formula & space group & case & experiment & theory & remark & result \\
\hline
(11-20)-oriented Hf$_{2}$Zr$_{2}$CN$_{3}$ surface & R3m & thickness t = 6.4 Å & - & DFT-PBEsol & - & surface energy 3.2 J/m² \\
(001)-oriented orthorhombic strontium stannate surface & Pnma & thickness t = 11.6 Å & SrSnO3 (Pnma): ionisation energy = 7.923 eV (film, 11 nm, in situ UPS) & DFT-PBE & - & ionization potential 5.9 eV \\
PbF4 & I4/mmm & sheet, 2 layers & - & r²SCAN+D3(BJ) & - & mean electron mass 0.84 electron masses \\
(100)-oriented silver selenide surface & Cmcm & thickness t = 6.8 Å & - & RPBE & - & electron affinity 3.6 eV \\
CrVS$_{4}$ & P-6m2 & - & - & r²SCAN+rVV10 & - & density of states within about 0.4 eV of the Fermi level 0.190 states/eV per atom; spin polarisation near the Fermi level -27.13 %; largest spin moment on one atom 0.908 μB \\
HfZrSe$_{2}$Te$_{2}$ & Pm & atomically thin sheet, 1 layer thick & - & DFT-PBE & doubtful: it includes the strain energy of another functional's geometry & energy of formation -1.2 eV per atom \\
ScPb$_{2}$NbO$_{6}$ & Amm2 & - & - & DFT-PBE & - & mean electronic relative permittivity 5.999 \\
zinc-blende GaN & F-43m & - & a = 4.5 Å (zincblende, 298 K), density = 6.02 g/cm³ (zinc blende, 300 K, X-ray density) & DFT-PBEsol & - & lattice constant a 4.498 Å; density 6.110 g/cm³; mean distance to the nearest neighbour 1.948 Å; shortest distance between two atoms 1.948 Å \\